First-principles data

When Ra2LaSbO6 in R-3 is calculated with B1WC, the computed VBM–CBM gap is 5.33 eV.
When VMn2 in I4/mmm is calculated with HSE12+SOC, the computed VBM–CBM gap is 0.00 eV.
We ran r2SCAN0 on TiSnPtSe$_6$ in P312 and found that its computed VBM–CBM gap is 1.80 eV.
We ran LAK on LiMgP in P63mc and found that its computed VBM–CBM gap is 2.53 eV. Measurements on LiMgP (cubic MgAgAs type (C1b, half-Heusler), F-43m) find a band gap of 2.3 eV (powder, 300 K, UV-Vis diffuse reflectance).
We ran evGW0@r2SCAN on Mg$_6$GeO$_8$ in Fm$\bar{3}$m (at a pressure of 6 GPa) and found that its computed VBM–CBM gap is 7.76 eV.
We ran r²SCAN on AlGa$_3$P$_4$ in Amm2 and found that its computed VBM–CBM gap is 1.35 eV.
We ran rVV10 on InGa$_3$AlN$_5$ in R3m (+1.6% biaxial (0001) strain at constant perpendicular cell length) and found that its computed VBM–CBM gap is 0.71 eV.
When K$_2$Pb$_2$O$_3$ in I2$_1$3 is calculated with HSE06, the computed VBM–CBM gap is 2.41 eV.
We ran HSE06 on Sr2MnTeO6 in I4/m (remark: not the ground state) and found that its computed VBM–CBM gap is 2.46 eV.
When LiNbPtZn in F$\bar{4}$3m is calculated with LC-ωPBE, the computed VBM–CBM gap is 5.26 eV.
We ran HSE03 on Au2Cd3 in P-3m1 and found that its computed VBM–CBM gap is 0.00 eV.
We ran HSE06 on BiAlO3 in Cm and found that its computed VBM–CBM gap is 3.33 eV.
We ran HSE06 on LaMnSbO6 in P312 and found that its computed VBM–CBM gap is 4.09 eV.
When BaSrIrNiO6 in F-43m is calculated with vdW-DF-C09, the computed VBM–CBM gap is 0.00 eV.
When Ir$_2$Hg$_5$ in C2/m is calculated with vdW-DF3-opt2, the computed VBM–CBM gap is 0.00 eV.
We ran N12 on BaMg$_2$Sb$_2$ in P$\bar{3}$m1 and found that its computed VBM–CBM gap is 0.74 eV.